First-principles data

MgSiN₂ (magnesium silicon nitride) (R3m)
functional: MACE-MPA-0 (machine-learned potential)
remark: without LO-TO splitting
ω_max(Γ): 1026 cm^-1
expt.: MgSiN2 (wurtzite-derived orthorhombic, Pna21): highest zone-centre phonon 1026 cm⁻¹ (powder, Raman)

Si₂CGe (Pmm2)
functional: PET-OMAD-S (machine-learned potential)
remark: without LO-TO splitting
ω_max(Γ): 634 cm^-1

Al₂InBP₄ (P3m1), -0.75% uniaxial strain along [0001]
functional: PBEsol
remark: without LO-TO splitting
ω_max(Γ): 682 cm^-1

hexagonal-diamond germanium (P6₃/mmc), -2.25% uniaxial strain along [11-20], other dimensions held
functional: GFN1-xTB (tight binding)
remark: without LO-TO splitting
ω_max(Γ): 245 cm^-1
expt.: unstrained Ge (4-layer polytype, P63/mmc): highest zone-centre phonon 299 cm⁻¹ (powder, Raman)